DFT results

Ge3Si3N8 (R3)
functional: r2SCAN
remark: doubtful
hole conductivity effective mass (directional harmonic mean): 1.454 m0

Hf2PtGe (#11)
functional: HSE06
mean atomic volume: 19.0 Å3/atom

Mn2Rh4NiPd (#65), in the unit cell of Ti2Rh4NiPd
functional: PBEsol
magnetic moment: 0.76 μB/atom

NiAg (#51), antiferromagnetic order between adjacent (100) planes
functional: LDA
near-Fermi-level density of states (DOS, window half-width ≈ 0.4 eV): 1.728 states/eV per atom
highest spin moment of any atom: 0.000 Bohr magnetons

Cu3Ag (#139), in the unit cell of Cu3In
functional: mBEEF
near-Fermi-level density of states (DOS, window half-width ≈ 0.2 eV): 0.310 states/eV per atom

ordered Cs2Cd0.5Zn0.5Sn (#12)
functional: PBEsol
electron band mass: 0.49 m0

Mo2Cr3C2 (#12), uniaxial [100] strain of +2.4%
functional: r2SCAN
longest center-to-vertex distance in the Cr coordination polyhedron: 2.088 Å
mean ε_trans: -0.785 %

Co2Cu (P-3m1)
functional: r2SCAN
near-Fermi-level density of states (DOS, window half-width ≈ 0.2 eV): 0.524 states/eV per atom
mean carrier speed at the Fermi energy: 5.073 10⁵ m/s
spin polarization near EF: -48.84 %
highest spin moment of any atom: 1.870 Bohr magnetons

CeLu2In3 (#123)
functional: PET-OMat-S (machine-learned potential)
bulk modulus B0: 51 GPa

KAgHgS2 (C2/m), -1.5% biaxial strain in the (010) plane
functional: HSE06
a: 15.60 Å
b-axis length: 4.214 Å
lattice parameter c: 8.748 Å
D_calc: 4.987 g/cc
mean NN distance: 2.614 Å
min. Hg–1NN distance: 2.435 Å

ZnPbSi4N2 (#187)
functional: r2SCAN+rVV10
mean atomic volume: 16.3 Å3/atom

ordered Sr0.5Ca0.5PdO3 (#38), uniaxial [010] strain of -0.8%
functional: r2SCAN
a: 7.513 Å
b-axis length: 3.114 Å
lattice parameter c: 10.04 Å
D_calc: 6.169 g/cc
mean NN distance: 2.091 Å
min. Pd–1NN distance: 1.996 Å

SrLaZnNbO6 (#1)
functional: MACE-MPA-0 (machine-learned potential)
formation energy: -2.86 eV per atom

Au7Pt (I4/mmm)
functional: HSE06
mean atomic volume: 17.2 Å3/atom

FeCo4Pt6Zn (#25)
functional: PBEsol
D_calc: 15.99 g/cc
mean NN distance: 2.622 Å
a: 2.689 Å
b-axis length: 5.388 Å
lattice parameter c: 10.95 Å
mean Zn-site bond distance (CN = 12): 2.676 Å

RbHgTlCl6 (#149)
functional: PET-OMAD-S (machine-learned potential)
Hill shear modulus: 4.18 GPa
polycrystalline Young's modulus (Hill): 11.46 GPa
elastic modulus C11: 27.34 GPa
elastic modulus C12: 18.73 GPa
elastic modulus C13: 10.38 GPa
elastic modulus C33: 14.26 GPa

ZrNb2Mn (P4/mmm)
functional: SevenNet-l3i5 (machine-learned potential)
remark: without LO-TO splitting
ω_max(Γ): 188 cm⁻¹

Ta2Nb9 (#12), uniaxial [001] strain of +4.5%
functional: PBEsol
near-Fermi-level density of states (DOS, window half-width ≈ 0.4 eV): 1.357 states/eV per atom
elastic strain energy: 9.445 meV per atom
tension-positive uniaxial stress: 3.484 GPa

NaAgCrO4 (#82)
functional: PBEsol+DMFT
max. long-lived d moment (PM state): 0.000 Bohr magnetons
largest instantaneous d-electron local moment: 1.686 Bohr magnetons

B1 sodium fluoride
functional: PBEsol+D3(BJ)
electron band mass: 0.55 m0

SiNH6F (R3m), at 1 GPa
functional: rev-vdW-DF2
median optical excitation energy: 9.865 eV

PdAu5 (#12)
functional: r2SCAN
near-Fermi-level density of states (DOS, window half-width ≈ 0.2 eV): 0.278 states/eV per atom

Sc3GeN (#221)
functional: LDA
near-Fermi-level density of states (DOS, window half-width ≈ 0.2 eV): 0.544 states/eV per atom

PuGe2 (#191)
functional: HSE06
remark: not the ground state; doubtful: the cell isn't fully relaxed
magnetic moment: 1.71 μB/atom

Ru2MoAl7Co (Cm)
functional: vdW-DF2
magnetic moment: 0.13 μB/atom

ordered ZnS0.25Te0.75 (#160)
functional: MACE-MPA-0 (machine-learned potential)
bulk modulus B0: 46 GPa

ordered HfSi1.5Ge0.5 (#38)
functional: PET-OMAD-S (machine-learned potential)
Hill shear modulus: 84.58 GPa
polycrystalline Young's modulus (Hill): 208.1 GPa
Poisson's ratio (Voigt–Reuss–Hill average): 0.230
longitudinal wave velocity of the polycrystalline aggregate: 5.260 km s⁻¹
polycrystalline transverse sound velocity: 3.114 km s⁻¹
θD^el: 405.0 K

CaAg6Pb2 (#123)
functional: PBEsol
bulk modulus B0: 64 GPa

SrSi2-type barium silicide, (001) plane strained biaxially by +1.2%
functional: PET-OMat-S (machine-learned potential)
mean atomic volume: 26.2 Å3/atom
measured: unstrained BaSi2 (P-3m1): volume 25.20 Å³/atom (diffraction)

Pb3Hg3SeTe5 (#8)
functional: MACE-MPA-0 (machine-learned potential)
Hill shear modulus: 6.02 GPa
polycrystalline Young's modulus (Hill): 16.62 GPa
Poisson's ratio (Voigt–Reuss–Hill average): 0.381
longitudinal wave velocity of the polycrystalline aggregate: 2.096 km s⁻¹
polycrystalline transverse sound velocity: 0.918 km s⁻¹
θD^el: 92.12 K

Ti2Ag3 (#139)
functional: PBEsol
magnetic moment: 0.26 μB/atom

Fe2Ir5Ni2Si (#123)
functional: PBEsol
D_calc: 16.38 g/cc
mean NN distance: 2.516 Å
a: 2.674 Å
lattice parameter c: 17.28 Å
mean Ir-site bond distance (CN = 12): 2.599 Å